r2SCAN gives Au₂SnIn [P3m1] a volume per atom of 23.9 A^3/atom.
LAK gives K₄CdAs₂ [R3̄m] a volume per atom of 39.0 A^3/atom. Experiment gives it a volume of 38.42 Å³/atom (diffraction).
PBE gives rock-salt NaBr [Fm-3m] a volume per atom of 27.6 A^3/atom. In the lab, it shows a volume of 26.65 Å³/atom (305 K, diffraction).
optB88-vdW predicts that rhombohedral KNbO₃ (P = 2 GPa) has a volume per atom of 13.1 A^3/atom. Experimentally, KNbO3 (P4mm) at ambient pressure has a volume of 12.98 Å³/atom (diffraction).
LDA predicts that TiNiGe half-Heusler (P = 12 GPa) has a volume per atom of 13.3 A^3/atom.
PBEsol predicts that B3 ZnO (P = 9 GPa) has a volume per atom of 11.2 A^3/atom. Experimentally, ZnO (P63mc) at ambient pressure has a volume of 11.90 Å³/atom (293 K, diffraction).
PBEsol predicts that tetragonal BaCu₂S₂ ((001) biaxial strain, ε = +1%) has a volume per atom of 18.5 A^3/atom. In the lab, unstrained BaCu2S2 (Pnma) shows a volume of 19.51 Å³/atom (diffraction).
PET-OMAD-S (machine-learned potential) predicts that MgCN₂ [R3̄m] has a volume per atom of 10.8 A^3/atom.
PET-MAD-S 1.6 (machine-learned potential) gives O1-LiTiS₂ ((112̄0) biaxial strain, ε = -0.8%) a volume per atom of 15.6 A^3/atom. When unstrained LiTiS2 (P-3m1) is measured, the volume is 16.03 Å³/atom (diffraction).
PET-OMAD-S (machine-learned potential) predicts that CuInS₂ [R3̄m] has a volume per atom of 22.4 A^3/atom. When CuInS2 (I-42d) is measured, the volume is 21.22 Å³/atom (diffraction).
PBE predicts that L12 Pt₃Sn (P = 4 GPa) has a volume per atom of 16.6 A^3/atom. When Pt3Sn (Pm-3m) at ambient pressure is measured, the volume is 16.00 Å³/atom (diffraction).
PET-OMat-S (machine-learned potential) gives LaMg₃ [Fm3̄m] a volume per atom of 26.2 A^3/atom. Experimentally, LaMg3 (Fm-3m) has a volume of 26.29 Å³/atom (diffraction).
CHGNet 0.3.0 (machine-learned potential) predicts that Ba₂PdO₃ [Immm] has a volume per atom of 18.2 A^3/atom. In experiments on Ba2PdO3 (Immm), the volume is 17.39 Å³/atom (diffraction).
PET-OMAD-S (machine-learned potential) predicts that CuAl2 [P4/mmm] has a volume per atom of 15.8 A^3/atom. Measurements on CuAl2 (I4/mcm) find a volume of 14.96 Å³/atom (diffraction).
WC gives ordered Sc₀.₅In₀.₅N [R3̄m] a volume per atom of 12.0 A^3/atom.
PBEsol gives otavite (CdCO₃) [R3̄c] a volume per atom of 11.5 A^3/atom. Experiment gives it a volume of 11.39 Å³/atom (diffraction).